Calculated properties

We ran r2SCAN+rVV10 on Sr(OH)2·2H2O (space group Cm, no. 8) and found that its volume is 8.9 Å³/atom. We ran DFT-r2SCAN on Ca2NiO4 (space group I4/mmm) and found that its volume is 11.3 Å³/atom. When beta-pyrochlore KOs2O6 is calculated with DFT-PBE, the volume is 14.7 Å³/atom. In experiments on KOs2O6 (Fd-3m), the volume is 14.25 Å³/atom (diffraction). We ran DFT-r2SCAN on the manganese iridium telluride MnIrTe (space group F-43m, no. 216) and found that its volume is 19.5 Å³/atom. When the iron titanium telluride FeTiTe2 (space group P-3m1, no. 164) is calculated with DFT-r2SCAN, the volume is 22.4 Å³/atom. When stannite copper cobalt tin sulfide is calculated with DFT-r2SCAN, the volume is 19.4 Å³/atom. As measured, it has a volume of 19.63 Å³/atom (diffraction). We ran r2SCAN+rVV10 on the lutetium tantalum carbide Lu2TaC2 (space group P-3m1, no. 164) and found that its volume is 15.6 Å³/atom. When the vanadium rhenium oxide V2ReO6 (space group C2/m, no. 12) is calculated with DFT-r2SCAN, the volume is 10.3 Å³/atom. We ran DFT-PBEsol on intermetallic Y2Fe3Co (space group P63/mmc, no. 194) and found that its volume is 15.2 Å³/atom. We ran DFT-r2SCAN on the calcium zinc nitride Ca4ZnN6 (space group I4/mmm, no. 139) (spin-unpolarized) and found that its volume is 14.2 Å³/atom. When lanthanum monotelluride (LaTe) (space group P63/mmc, no. 194) is calculated with r2SCAN+rVV10, the volume is 34.6 Å³/atom. In the lab, LaTe (Fm-3m) shows a volume of 33.32 Å³/atom (diffraction). We ran DFT-r2SCAN on ordered Hf0.75Zr0.25C (space group Pm-3m, no. 221) and found that its volume is 12.6 Å³/atom. We ran DFT-r2SCAN on Cu2VO4 (space group I41/amd) (no spin) and found that its volume is 11.2 Å³/atom. We ran rev-vdW-DF2 on NaOs2O2Br6 (space group Immm) and found that its volume is 23.2 Å³/atom. We ran DFT-r2SCAN on intermetallic ScTaCo4Sn2 (space group P4/mmm, no. 123) and found that its volume is 14.6 Å³/atom. We ran r2SCAN+rVV10 on CsMn2CuAs2 (space group P4/nmm) and found that its volume is 22.0 Å³/atom. We ran DFT-r2SCAN on lead zinc tungstate (Pb2ZnWO6) (space group Fm-3m, no. 225) and found that its volume is 12.8 Å³/atom. We ran r2SCAN+rVV10 on Na2MnGeO4 (space group Pc, no. 7) and found that its volume is 13.6 Å³/atom. When the sodium vanadium oxide Na4VO4 (space group P-1, no. 2) is calculated with DFT-r2SCAN, the volume is 13.6 Å³/atom. We ran DFT-r2SCAN on GdRe4GeSi (space group Amm2, no. 38) and found that its volume is 17.0 Å³/atom. When the manganese tantalum oxide Mn3Ta6O11 (space group P-3m1, no. 164) is calculated with DFT-r2SCAN, the volume is 12.2 Å³/atom. When Si(NH3)H3 (space group R-3m) is calculated with r2SCAN+rVV10, the volume is 11.0 Å³/atom. We ran DFT-r2SCAN on Ca4Cu3Zn5 (space group Pm) and found that its volume is 19.7 Å³/atom. When TlAuBrCl (space group Ima2, no. 46) is calculated with DFT-r2SCAN, the volume is 30.3 Å³/atom. We ran DFT-r2SCAN on the scandium beryllium aluminum carbide ScBeAlC2 (space group P3m1, no. 156) and found that its volume is 10.3 Å³/atom. We ran r2SCAN+U on zincblende lithium fluoride (space group F-43m, no. 216) and found that its volume is 9.9 Å³/atom. Experimentally, LiF (Fm-3m) has a volume of 8.17 Å³/atom (diffraction). We ran DFT-r2SCAN on Li2SiAs2 (space group Ibam, no. 72) and found that its volume is 20.0 Å³/atom. We ran r2SCAN+rVV10 on the cesium potassium selenide CsKSe (space group Pnma, no. 62) and found that its volume is 37.5 Å³/atom. We ran r2SCAN+rVV10 on the potassium thallium selenide K2Tl8Se5 (space group C2, no. 5) and found that its volume is 31.1 Å³/atom. We ran DFT-r2SCAN on the calcium ytterbium tantalum oxide Ca2YbTaO6 (space group P21/c, no. 14) and found that its volume is 12.8 Å³/atom. We ran r2SCAN+U on orthorhombic terbium cobaltite and found that its volume is 10.3 Å³/atom. As measured, it has a volume of 10.42 Å³/atom (diffraction). We ran DFT-r2SCAN on AgCu3Cl4 (space group C2/m) and found that its volume is 22.2 Å³/atom.